Simulation summary

We ran DFT-PBE on tetragonal LaOCl (biaxially strained by +4.5% in the (100) plane) (remark: doubtful) and found that its hole mass (harmonic mean over directions) is 1.093 m_e. When Cs2AgTiF6 (#225) is calculated with DFT-PBE, the magnetic moment is 0.1 μB per atom. When InGaSe2 (#187) is calculated with PET-OMat-S+D3(BJ) (machine-learned potential), the shear modulus (Hill average) is 16.19 GPa, the Young's modulus (Hill average) is 41.10 GPa, the elastic constant C11 is 78.35 GPa, the elastic constant C12 is 22.80 GPa, the elastic constant C13 is 10.77 GPa and the elastic constant C33 is 39.92 GPa. In experiments on PtSe2 (P-3m1), the volume is 20.18 Å³/atom (diffraction). When PtSe2 (#205) is calculated with GFN1-xTB (tight binding), the volume is 20 Å³ per atom. When a sheet of BiSb3Se3Te3 (+2.4% biaxial strain in its plane) is calculated with HSE06@PBE (remark: doubtful), the electron affinity is 4.5 eV. When Ta3Nb3As2P4 (Cm) (-2% biaxial strain in the (001) plane) is calculated with DFT-PBE, the volume is 16 Å³ per atom. We ran r2SCAN+D3(BJ)-ATM on MgIn2HfO6 (P-3m1) and found that its mean electronic relative permittivity is 4.350 and its long-wavelength refractive index (mean over directions) is 2.086. We ran DFT (r2SCAN) on KBaSnNbO6 (#216) and found that its electron effective mass is 0.37 electron masses. When MgZnO2 (#166) is calculated with DFT-PBE (remark: without LO-TO splitting), the highest zone-center phonon is 522 cm⁻¹. When MoRu2IrO8 (#44) (external pressure of 10 GPa) is calculated with PBEsol+U, the density of states within about 0.4 eV of the Fermi level is 0.422 states/eV per atom. We ran DFT (LDA) on CsRbSc2Se4 (C2/m) (remark: doubtful) and found that its electron effective mass is 0.63 electron masses. We ran DFT (r2SCAN) on SnSi3O8 (P3m1) and found that its volume is 19 Å³ per atom. When Pb2Zn2Se3Te (Pm) is calculated with DFT-PBEsol, the hole mass (harmonic mean over directions) is 0.643 m_e. When Sc3BN4 (#6) is calculated with DFT-PBEsol, the electron effective mass is 0.89 electron masses. When FeCo2 (P-3m1) is calculated with DFT (r2SCAN), the density of states within about 0.2 eV of the Fermi level is 0.669 states/eV per atom, the mean Fermi velocity is 4.297 10⁵ m/s, the spin polarisation near the Fermi level is -61.72 % and the largest spin moment on one atom is 2.712 μB. We ran DFT-PBE on TiMoN2 (#156) (biaxially strained by -1% in the (0001) plane) and found that its magnetic moment is 0.0 μB per atom.